We ran MACE-MPA-0 (machine-learned potential) on Co3Ir2Si10 (space group C2/m) and found that its volume per atom is 14 Å³/atom. We ran PBE on trigonal ZrSiGe₂ (space group P3m1) and found that its volume per atom is 25 Å³/atom. When trigonal Ti₂Ni₂Cu₂Al₉ (space group P3m1) is calculated with r2SCAN, the volume per atom is 15 Å³/atom. When cubic NiO (nickel monoxide) (space group Fm-3m) is calculated with PBE, the volume per atom is 9 Å³/atom. In experiments on it, the volume is 9.08 Å³/atom (diffraction). We ran PBEsol on PdCdSi (space group Fmmm) (at 3 GPa) and found that its volume per atom is 16 Å³/atom. We ran PBE+D3(BJ) on monoclinic VOF₃ (vanadyl trifluoride) (space group P2₁/c) (-1.5% equibiaxial strain in (010)) and found that its volume per atom is 14 Å³/atom. When unstrained VOF3 (P21/c) is measured, the volume is 13.02 Å³/atom (183 K, diffraction). When 4H-SiC (space group P63mc) (+2.4% uniaxial strain along [1-100]) is calculated with non-SCC DFTB (tight binding), the volume per atom is 11 Å³/atom. Experiment gives unstrained SiC (R3m) a volume of 10.34 Å³/atom (diffraction). We ran r2SCAN on Ca6AgIn (space group P-6m2) and found that its volume per atom is 33 Å³/atom. When CdZn4S4Te (space group R3m) (+2% biaxial strain in the (0001) plane) is calculated with Stillinger-Weber (force field), the volume per atom is 23 Å³/atom. When lautite (CuAsS) (+0.5% equibiaxial strain in (010)) is calculated with LDA, the volume per atom is 19 Å³/atom. When unstrained CuAsS (Pnma) is measured, the volume is 19.35 Å³/atom (298 K, diffraction). We ran rigid-ion Morse (force field) on Mg3Zn5O8 (space group Cm) and found that its volume per atom is 12 Å³/atom. When HfZrO4 (space group I41/a) (+0.5% uniaxial strain along [001]) is calculated with r2SCAN, the volume per atom is 11 Å³/atom. We ran PBE on trigonal ordered MgS₀.₅Se₀.₅ (space group P3m1) (at 2 GPa) and found that its volume per atom is 24 Å³/atom. When Ti2NiAl5 (space group P2) is calculated with r2SCAN, the volume per atom is 15 Å³/atom. We ran optB88-vdW on HgSiNBi (space group P3m1) and found that its volume per atom is 24 Å³/atom. When TiCu3O4 (space group P2/m) (at 4.5 GPa) is calculated with r2SCAN, the volume per atom is 11 Å³/atom.